| compound | space group | experiment | functional | remark | highest Γ-point phonon frequency [cm-1] |
|---|---|---|---|---|---|
| MgGeO3 (magnesium metagermanate) | C2/m, #12 | MgGeO3 (R-3): highest zone-centre phonon = 722 cm⁻¹ (powder, Raman and infrared spectroscopy) | PET-MAD-S 1.6 (machine-learned potential) | without LO-TO splitting | 846 |